Computed values

Ag3Mn (#221) by DFT-r2SCAN -> mean atomic volume 17.1 A^3/atom
LiSc3O3 (Pm-3m) by r²SCAN, from the optical spectrum -> intraband plasma energy ħω_p 3.15 eV
NaFeS2 (Pna21), (110) surface by DFT-r2SCAN -> E_surf 0.50 J/m²
Li2NiGeO4 (P4122) by DFT-r2SCAN -> net magnetic moment μ 0.00 Bohr magnetons per atom
ZnAs (Pbca), temperature: 300, bands: hse06, carriers: electrons, doping: 19 by strained cells' stresses (r²SCAN) -> longitudinal elastic constant cl (input to AMSET) 132 GPa
AsGa2GeSb (#44) by r²SCAN+rVV10 -> enthalpy of formation -0.22 eV per atom
calcium metatantalate (CaTa2O6) (#162) by PBE0 -> mean atomic volume 13.4 A^3/atom; vs lab value: CaTa2O6 (Pnma): volume 12.41 Å³/atom (diffraction)
O3SbSc (#33) by DFT-r2SCAN -> mean atomic volume 13.2 A^3/atom
lithium tetrafluoroaluminate (LiAlF4) (#14), (10-1) surface plane by r²SCAN+rVV10 -> E_surf 0.81 J/m²
cubic perovskite barium titanate by DFT-r2SCAN -> enthalpy of formation -3.41 eV per atom; vs lab value: BaTiO3 (P4mm): formation enthalpy -1659.8 kJ/mol, or -3.4405 eV/atom (298 K)
AgCa3ClF3H(100) (#44) by DFT-r2SCAN -> E_surf 0.60 J/m²
Cu2GeSb (#187) by DFT-r2SCAN -> mean atomic volume 17.4 A^3/atom
BaBi4O15Sn2Ti2 (#36) by DFT-r2SCAN -> enthalpy of formation -2.10 eV per atom
AgCaLaSe3(101) (#62) by DFT-r2SCAN (remark: may be polar) -> E_surf 0.74 J/m²
Os2ReZr6(211) (#140) by DFT-r2SCAN -> E_vac − EF 3.51 eV
PbThMo10Re2Se6S10 (P-1), temperature: 300 by Boltzmann equation in r²SCAN -> directionally averaged lattice contribution to the thermal conductivity at 300 K (DFT, r2SCAN) 0.68 W m⁻¹ K⁻¹, minimum principal component of κph(300 K) from the BTE at the r²SCAN level 0.56 W m⁻¹ K⁻¹, ratio of maximum to minimum directional lattice thermal conductivity at 300 K from the Boltzmann transport equation with the r2SCAN functional 1.54, mode-averaged phonon linewidth normalized by frequency at 300 K with the r2SCAN meta-GGA 2.1 %, wave-like tunneling fraction of the lattice thermal conductivity at 300 K from the Boltzmann transport equation with r2SCAN 21.59 %
hafnium trihydride (HfH3) (#194) by DFT-r2SCAN -> calculated E_gap 0.00 eV
Mg3Ni4O8 (P23), temperature: 300 by Boltzmann equation in PET-OMat, on a structure that the potential relaxed and DFT didn't -> coherence fraction κC/κL at 300 K (MLIP, BTE) 9.11 %, MLIP-BTE ratio of four-phonon to total scattering for heat-conducting modes at T = 300 K 2.5 %, mean free path above which phonons carry half of the heat at 300 K (Boltzmann transport, machine-learned potential) 98.4 nm, κph(300 K) along a from Boltzmann transport with a machine-learned force field 11.15 W m⁻¹ K⁻¹, lattice thermal conductivity along the b axis at 300 K from the Boltzmann transport equation with a machine-learning potential 11.15 W m⁻¹ K⁻¹, lattice thermal conductivity along [001] at 300 K obtained by solving the BTE with MLIP force constants 11.15 W m⁻¹ K⁻¹
AgZn2InTe4 (I-4), (102) surface by r²SCAN+rVV10 -> E_surf 0.42 J/m²
Al2MgTe4(100) (#82) by r²SCAN+rVV10 -> VBM depth below vacuum 5.64 eV
K2S7Sb4 (#166) by DFT-r2SCAN -> mean atomic volume 25.7 A^3/atom; vs lab value: K2S7Sb4 (C2/c): volume 27.20 Å³/atom (diffraction)
Al4As2GeSe (#82) by DFT-r2SCAN -> mean atomic volume 23.3 A^3/atom
phosphorus oxynitride (PON) (#155) by DFT-r2SCAN -> crystallographic density Dx 2.39 g cm⁻³, decomposition energy ΔEd (compound minus competing phases) 53 meV/atom, cohesive energy 4.90 eV per atom
CeSiO4 (I41/amd) by DFT-HSE06 -> net magnetic moment μ 0.00 Bohr magnetons per atom
Ca4K4Mn8Sb5Sn3 (#99), double counting: fixed, bands: r2scan, kelvin: 600 by r²SCAN+DMFT at 600 K with a fixed double counting, paramagnetic, with an assumed rate for phonons -> ρ_DMFT(600 K) 1810 uOhm cm, DMFT thermopower in the paramagnetic state at 600 K -36 uV/K
HfN3ScZr (#107), spin-orbit: if heavy by the Boltzmann equation for a metal (on r²SCAN's electron-phonon coupling, with PBEsol's spin-orbit correction) -> phonon contribution to the electrical resistivity at 300 K at the r2SCAN level, with any spin-orbit coupling (SOC) correction included 13.50 uOhm cm, ρph(300 K) along the best-conducting direction (r2SCAN, SOC-corrected where applicable) 12.47 uOhm cm, resistivity anisotropy ρ_max/ρ_min (r2SCAN, with any spin-orbit correction) 1.30, r2SCAN electron mean free path at 300 K, including any spin-orbit correction 7.9 nm, electron transport relaxation time τtr at 300 K (Drude model, r2SCAN, incl. any SOC correction) 7.7 fs, ρ(300 K) for 8 nm × 8 nm wire (r2SCAN, SOC-corrected where applicable) 22.9 uOhm cm
Li3TaTe4(100) (#215) by r²SCAN+rVV10 -> E_surf 0.27 J/m²
antiperovskite NTi3Tl(100) by DFT (LDA) -> E_surf 1.90 J/m²
LiNbO3-type ZnSnO3 (R3c), (10-17) surface by DFT-r2SCAN -> E_surf 1.63 J/m²
GaRhRuZr (#216), gap: HSE06, wavelength: 365, period: 100, width: 30, height: 150 by r²SCAN, with independent particles -> film refractive index at 365 nm 4.09, film k at 365 nm 2.75
Bi2Ge2Mg7 (#115), start: r²SCAN by G₀W₀@r²SCAN -> lowest direct Eg^QP (G0W0 from r2SCAN) 1.10 eV, lowest direct bandgap relative to the fundamental bandgap (one-shot GW from r2SCAN) 0.00 eV
Ba7Ca2Si12O15(CN2)6N8 (P1) by PBE0 -> calculated E_gap 5.77 eV